DFT results

| Formula | Symmetry | System | Functional | Remark | Result | measured |
|---|---|---|---|---|---|---|
| ordered Ge₀.₅Si₀.₅O₂ | Cc | under biaxial strain of -1% in the (100) plane | r2SCAN | - | volume per atom 14.4 Å³ per atom | - |
| alpha-quartz silicon dioxide | - | +1% [112̄0] uniaxial strain | PBEsol | - | average lateral strain -0.079 % | - |
| CuPt-ordered In₀.₅Ga₀.₅P | R3m | under 1 GPa | HSE06@PBE | - | computed direct band gap 1.528 eV | In0.5Ga0.5P (CuPt-ordered, R3m) at ambient pressure: band gap 1.85 eV (298 K, ordered alloy, smallest gap observed) |
| MoCrB8 | C2/m | -0.8% uniaxial strain along [010] | PBEsol | - | mean density of states in a window of roughly ±0.2 eV centred on EF 0.095 states/eV per atom; total energy per atom referenced to zero strain 0.791 meV per atom; σ (uniaxial, tension positive) -3.703 GPa | - |
| tetragonal PbTiO3 | P4mm | - | PBE | - | hole effective mass (harmonic mean over directions) 0.485 mₑ | - |
| indium(III) phosphate (InPO₄) | Pnma | -1.2% [010] uniaxial strain | PET-OMAD-S (machine-learned potential) | - | volume per atom 12.4 Å³ per atom | unstrained InPO4 (Cmcm): volume 11.75 Å³/atom (diffraction) |
| TaWMoC3 | P3m1 | - | r2SCAN | - | mean density of states in a window of roughly ±0.2 eV centred on EF 0.419 states/eV per atom | - |
| RuCoNi₃Al₅ | Amm2 | uniaxially strained by +3% along [010], zero transverse strain | PBE | - | magnetization M 0.09 μ_B/atom | - |
| Y₂InGa₃N₆ | P31m | - | PBEsol | - | me* 0.16 mₑ | - |
| ordered Sn₀.₁Si₀.₄Ge₀.₅ | Cm | - | PET-OMat-S (machine-learned potential) | - | volume per atom 23.3 Å³ per atom | - |
| aluminum nitride (AlN) | - | +1.2% [112̄0] uniaxial strain | HSE06@PBE | - | computed band gap 5.29 eV | unstrained AlN (wurtzite, P63mc): band gap 6.2 eV (298 K) |
| Ti₂TaRu₃ | Cmmm | - | PBEsol | - | volume per atom 14.6 Å³ per atom | - |
| silver(I) chloride (AgCl) | F4̄3m | - | revPBE | doubtful: it includes the strain energy of another functional's geometry | relative energy (rocksalt phase = 0) -65.79 meV per atom | - |
| ordered Ga₀.₅Al₀.₅P | P3m1 | +0.75% [112̄0] uniaxial strain | PBE+D3 | - | hole effective mass (harmonic mean over directions) 0.314 mₑ; total energy per atom referenced to zero strain 0.460 meV per atom; σ (uniaxial, tension positive) 0.945 GPa | - |
| Li2HfMoO6 | R3 | - | PBEsol | - | volume per atom 11.1 Å³ per atom | - |
| Fe₂CoPd | Amm2 | - | LDA | - | magnetization M 1.84 μ_B/atom | - |